Simulation summary

compound & symmetry & system & measured & functional & remark & result \\
\hline
Na2TlPSe4 & I-42m & on the lattice of Na2TlPS4 & - & GGA-PBEsol & - & reciprocal of the direction-averaged inverse hole effective mass 0.517 m_0 \\
AlBiO₃ & C2/m & -1% biaxial strain in the (001) plane & - & HSE & - & onset of the high-absorption region (α ≥ 10/μm) 4.155 eV; R(589 nm) 14.97 %; refractive index at a wavelength of 589 nm 2.262; extinction coefficient at 589 nm 0.000; refractive index at a wavelength of 193 nm 2.551; extinction coefficient at 193 nm 1.387 \\
MoW₆ & C2/m & at 12 GPa & - & r²SCAN & - & density of states N(E) averaged over approximately EF ± 0.2 eV 0.419 states/eV per atom \\
stannite-type CuInMn₂Se₄ & - & +1% uniaxial strain along [110] & - & HSE & - & net spin moment 0.00 μB per atom \\
InO₄ScZn & R3m & +2% biaxial strain in the (0001) plane, other dimensions held & - & revTPSS & - & reciprocal of the direction-averaged inverse hole effective mass 0.850 m_0 \\
BiSe₃Te & P2₁/m & - & - & r²SCAN & - & density of states N(E) averaged over approximately EF ± 0.2 eV 0.341 states/eV per atom \\
CNNa & R3m & - & - & r²SCAN & - & CBM effective mass 1.01 m_0 \\
AlBaO₃ & Pm3̄m & - & - & RPA@r2SCAN & - & formation energy from the elements -2.77 eV atom⁻¹ \\
Ga₂LaNi₄Y & P6̄m2 & +3.6% biaxial strain in the (0001) plane & - & r²SCAN & - & calculated bandgap 0.00 eV \\
BeCd₃Mg₂Te₆ & P3m1 & -1.5% biaxial strain in the (0001) plane, other dimensions held & - & HSE & - & calculated bandgap 2.02 eV \\
Cs₂F₅Fe & P4/mmm & - & - & PBEsol+DMFT & - & maximum dynamically screened moment of a d shell in the paramagnetic state 4.800 μB; largest instantaneous d-shell magnetic moment 4.818 μB \\
Ba₃Fe₂Se₉Sr & P3m1 & at 3 GPa & - & WC & not the ground state & density of states N(E) averaged over approximately EF ± 0.4 eV 0.741 states/eV per atom; spin polarization near EF 0.21 %; highest spin magnetic moment among all atomic sites 2.713 μB \\
delafossite YCuO2 & R-3m & - & - & G0W0+BSE & - & binding energy of the first direct exciton 0.934 eV; photon energy of the first optically allowed exciton resonance 3.296 eV; refractive index at λ = 589 nm from the Bethe–Salpeter equation 2.413 \\
CrNi₂S₄ & I4̄2m & - & - & HSE & - & calculated bandgap 0.00 eV \\
As₂Se₅ & C2/m & - & - & LDA & doubtful: it includes the strain energy of another functional's geometry & formation energy from the elements 0.00 eV atom⁻¹ \\
ordered HfSi₀.₅Ge₀.₅ & Pmmm & - & - & PET-OMAD-S (machine-learned potential) & - & VRH shear modulus G 39.65 GPa; Young's modulus E in the Hill approximation 107.5 GPa; isotropic Poisson ratio (VRH) 0.355; speed of sound (longitudinal, polycrystalline) 4.064 km s⁻¹; polycrystalline transverse sound velocity 1.924 km s⁻¹; Debye temperature from elastic constants 247.1 K \\
Ba₂CuInO₃S & P4/nmm & +3% shear strain between [110] and [001] & - & MN15 & - & onset of the high-absorption region (α ≥ 10/μm) 5.128 eV; R(589 nm) 12.43 %; refractive index at a wavelength of 589 nm 2.089; extinction coefficient at 589 nm 0.000; refractive index at a wavelength of 193 nm 2.292; extinction coefficient at 193 nm 0.596 \\
Ba4Al6O12Te & I-43m & on the lattice of Sr4Al6O12Te & - & r²SCAN & doubtful & reciprocal of the direction-averaged inverse hole effective mass 2.107 m_0 \\
Li3SO4F & P-43m & - & - & TPSS & doubtful & reciprocal of the direction-averaged inverse hole effective mass 4.306 m_0 \\
CuMoRuW & Pmm2 & at 7.5 GPa & - & r²SCAN & - & longest center-to-vertex distance in the W coordination polyhedron 2.734 angstrom; change in cell volume -2.565 % \\
CoMg₂Sn & P6₃/mmc & - & - & r²SCAN & - & lattice constant a 4.390 angstrom; cell length c 8.638 angstrom; ρ_calc 5.212 g/cm3; average nearest-neighbor distance 2.677 angstrom; distance from magnesium to the closest atom in its first coordination shell 2.820 angstrom; longest center-to-vertex distance in the Mg coordination polyhedron 2.998 angstrom \\
L10 FeNi & - & +2.25% shear strain between [001] and [100] & unstrained Fe0.5Ni0.5 (alloy, Fm-3m): ordered moment 2.54 μB (single crystal, for Fe, 300 K, disordered, neutron scattering) & SCAN+rVV10 & - & density of states N(E) averaged over approximately EF ± 0.2 eV 0.574 states/eV per atom; average vF 5.467 10⁵ m/s; spin polarization near EF -54.17 %; highest spin magnetic moment among all atomic sites 2.864 μB; strain-induced change in total energy 2.002 meV/atom; tangential stress 2.819 GPa \\
HfMoNb & P3m1 & - & - & RPA@r2SCAN & - & formation energy from the elements -0.01 eV atom⁻¹ \\
cubic BaFeO3 & Pm-3m & -2.4% uniaxial strain along [111] & unstrained BaFeO3 (R3m): volume 13.08 Å³/atom (293 K, diffraction) & PET-OMat-S (machine-learned potential) & - & V/N 12.9 Å³ per atom \\